[PBEsol] Li₂CdSiSe₃Te (Cm), at p = 0.5 GPa: θ_D from elastic constants = 201.5 K
[PBEsol] CsKInBi (R3m), at p = 1 GPa: harmonic mean of the directional hole effective masses = 0.636 m_0
[r2SCAN] Rb3ReO4 (Imm2), +1.2% uniaxial strain along [001]: median energy of optical transitions = 7.231 eV, elastic strain energy = 0.178 meV per atom, uniaxial stress (tension positive) = 0.347 GPa
[MACE-MPA-0 (machine-learned potential)] TaVO₄ (Pmc2₁) (remark: without LO-TO splitting): highest phonon wavenumber at q = 0 (without LO–TO splitting) = 738 cm-1
[mBEEF] barium tin oxide (BaSnO₃) (R-3), at p = 5 GPa: calculated bandgap = 3.75 eV [experiment: BaSnO3 (perovskite, Pm-3m) at ambient pressure: band gap = 3.1 eV]
[HSE06] MoSn2O6 (P42/mnm): max. atomic spin moment m_s = 1.711 μ_B
[PET-OMAD-S (machine-learned potential)] ZrAu₂Al (Fm-3m): heat of formation = -0.58 eV atom⁻¹
[LDA] Cu5Fe (Cmmm): total magnetic moment per atom = 0.46 μB per atom
[r2SCAN] ScPo (P63/mmc): heat of formation = -0.82 eV atom⁻¹
[PBEsol] Ta5Mn4Ni (P4/mmm) (remark: without LO-TO splitting): highest phonon wavenumber at q = 0 (without LO–TO splitting) = 288 cm-1
[r²SCAN+rVV10] carbon diselenide (CSe₂) (Cmce), at p = 4 GPa: average electron effective mass = 0.63 m_0
[r2SCAN] Ti₃MoSi₄ (Pmmm), +3% (001) biaxial strain: lattice parameter a = 3.628 Å, b = 4.482 Å, cell length c = 7.314 Å, D_calc = 4.914 g/cc, mean NN distance = 2.570 Å, shortest bond length from Ti to its first coordination sphere = 2.564 Å
[MS2] NaBeAs (P4/nmm): harmonic mean of the directional hole effective masses = 0.308 m_0
[AM05] HfNi₂Al₅ (I4/mmm): mean atomic volume = 14.2 Å³ per atom
[MS1] dinickel germanide (Ni₂Ge) (P-62m): average DOS within approximately ±0.2 eV of the Fermi level = 0.319 states/eV per atom
[vdW-DF2] Ba3ZnSe4 (R-3c): calculated bandgap = 2.19 eV
[G0W0+BSE] C₈H₂₆Al₂N₄ (P-1), at p = 1.5 GPa: exciton binding energy (lowest direct state) = 0.974 eV, excitation energy of the lowest-lying bright excitonic state = 5.375 eV, refractive index n at 589 nm with electron-hole interaction = 1.702
[r2SCAN] Na₃LuCl₆ (R-3): elastic stiffness c33 = 43.07 GPa, elastic stiffness c44 = 14.19 GPa, ν_H = 0.299, longitudinal wave velocity of the polycrystalline aggregate = 3.650 km s⁻¹, polycrystalline transverse sound velocity = 1.955 km s⁻¹, θ_D from elastic constants = 219.9 K
[PBEsol] CuGa₂SbSe₂ (I-4m2): heat of formation = -0.29 eV atom⁻¹
[rev-vdW-DF2] VPt₂S₂Se₄ (P-3m1), alternating spin-up and spin-down (10-10) planes: total magnetic moment per atom = 0.00 μB per atom
[PET-OMat-S (machine-learned potential)] Fe2Al (P-3m1): isotropic shear modulus μ (Hill approximation) = 73.70 GPa, E_Hill = 186.5 GPa, elastic stiffness c11 = 271.2 GPa, elastic stiffness c12 = 86.04 GPa, elastic stiffness c13 = 41.02 GPa, elastic stiffness c33 = 312.7 GPa
[PBEsol] lithium carbodiimide (Li₂CN₂) (I4/mmm), +0.5% (001) biaxial strain (remark: without LO-TO splitting): highest phonon wavenumber at q = 0 (without LO–TO splitting) = 2069 cm-1 [experiment: unstrained Li2CN2 (I4/mmm): highest zone-centre phonon = 2035 cm⁻¹ (powder, diffuse-reflectance FTIR)]
[r2SCAN] Y₂GeC (P6₃/mmc): average DOS within approximately ±0.2 eV of the Fermi level = 0.194 states/eV per atom, isotropic shear modulus μ (Hill approximation) = 59.37 GPa, E_Hill = 145.6 GPa, elastic stiffness c11 = 164.9 GPa, elastic stiffness c12 = 55.74 GPa, elastic stiffness c13 = 41.67 GPa
[TPSS] Cs₂LiFeCl₆ (Fm-3m) (remark: not the ground state): mean atomic volume = 26.7 Å³ per atom